Calculated properties

C16H48Ge4Ga2P2 (space group P-1); HSE06+D3; calculated density: 1.679 g/cm³; average distance from each atom to its closest neighbor: 1.196 Å; lattice parameter a: 9.050 Å; b-axis lattice constant: 9.376 Å; unit-cell edge length c: 9.614 Å; ⟨dNN⟩ (Ga site, 2-fold coordination): 1.979 Å
Cu5Sn4 (space group I4/mmm); LDA; calculated Eg: 0.00 eV
Ni2CuSn4 (space group R-3m); AM05; average volume per atom: 18.5 Å³ per atom
KMgBiBr6 (space group P312), P = 3 GPa; rSCAN; average volume per atom: 30.6 Å³ per atom
Sc3CoAg2 (space group Cmmm); PET-OMat-S (machine-learned potential); G_Hill: 30.46 GPa; VRH-averaged elastic modulus E: 81.64 GPa; VRH Poisson's ratio: 0.340; polycrystalline longitudinal sound velocity: 4.546 km/s; polycrystalline transverse sound velocity: 2.239 km/s; Debye temperature from elastic wave velocities: 282.2 K
Sr2Ca2Bi2Se (space group I4/mmm); r²SCAN+rVV10; direction-averaged hole mass mh (harmonic mean): 0.241 m_0; 50th-percentile optical transition energy: 3.122 eV
CoNi2Zn (space group P4mm); PBEsol (remark: without LO-TO splitting); maximum zone-center phonon frequency (no LO-TO splitting): 294 cm-1
Zr2Pt3 (space group Immm), fixed Nb2Pt3 cell; r2SCAN; average distance from each atom to its closest neighbor: 2.774 Å; ⟨dNN⟩ (Zr site, 12-fold coordination): 2.841 Å
InB3N3P (space group Amm2); GFN1-xTB (tight binding); D(E) averaged from about 0.2 eV below to about 0.2 eV above EF: 0.333 states/eV per atom
AlB2-type MgB2 (space group P6/mmm); SCAN; formation energy from the elements: -0.16 eV atom⁻¹; vs measured: formation enthalpy -55.66 kJ/mol (calorimetry)
Sc2NiCu2 (space group I4/mmm); MACE-MPA-0 (machine-learned potential); elastic constant C44: 43.55 GPa; VRH Poisson's ratio: 0.319; polycrystalline longitudinal sound velocity: 5.124 km/s; polycrystalline transverse sound velocity: 2.640 km/s; Debye temperature from elastic wave velocities: 352.9 K
HgHF (space group P4/nmm); GAM; average volume per atom: 13.8 Å³ per atom
C18H10Cl2N2 (space group P21/c); LDA (remark: doubtful: it includes the strain energy of another functional's geometry); formation energy from the elements: -0.01 eV atom⁻¹
Cd2Hg4S3Se3 (space group P3m1); PET-MAD-S 1.6+D3(BJ) (machine-learned potential); formation energy from the elements: -0.42 eV atom⁻¹
TiWNi2Si2 (space group P21/m), P = 5 GPa; r2SCAN; average volume per atom: 12.5 Å³ per atom
ordered MoOI0.5Cl3.5 (space group P1), (100) biaxial strain, ε = -0.75%; vdW-DF2; calculated smallest valence-to-conduction band gap at the same k-point: 0.547 eV
Co5Mo3 (space group P4/mmm); SevenNet-l3i5 (machine-learned potential) (remark: not the ground state; doubtful: it relaxed to a cell whose proportions differ from the given one's by over 8%); formation energy from the elements: 0.01 eV atom⁻¹
Sr3Ga (space group P4/mmm); r2SCAN; calculated density: 3.300 g/cm³; average distance from each atom to its closest neighbor: 3.530 Å; lattice parameter a: 4.014 Å; unit-cell edge length c: 10.39 Å; ⟨dNN⟩ (Ga site, 8-fold coordination): 3.369 Å
antifluorite rubidium oxide (space group Fm-3m); LDA; B0: 34 GPa
TaMoRh8 (space group Cmmm), +2% (001) biaxial strain, out-of-plane dimension fixed; PBEsol; D(E) averaged from about 0.2 eV below to about 0.2 eV above EF: 1.167 states/eV per atom; E_strain: 20.81 meV atom⁻¹; mean biaxial stress (tension positive): 11.15 GPa
PbCu3Te2Se2 (space group Fmm2); r2SCAN; D(E) averaged from about 0.2 eV below to about 0.2 eV above EF: 0.501 states/eV per atom
FeIrPt6 (space group I4/mmm), (001) biaxial strain, ε = +2%; PBEsol (remark: doubtful); magnetocrystalline anisotropy energy (positive for an easy axis): -0.429 meV atom⁻¹
C3H20N4O10 (space group Fmm2); r²SCAN+D3(BJ); calculated smallest valence-to-conduction band gap at the same k-point: 5.412 eV
Ca2VO4 (space group I-42d), FM; r2SCAN; strong-absorption edge at α = 10 × 10⁴ cm⁻¹: 4.339 eV; reflectivity at 589 nm: 10.57 %; RI at 589 nm: 1.958; extinction coefficient κ (λ = 589 nm): 0.090; RI at 193 nm: 1.933; extinction coefficient κ (λ = 193 nm): 0.981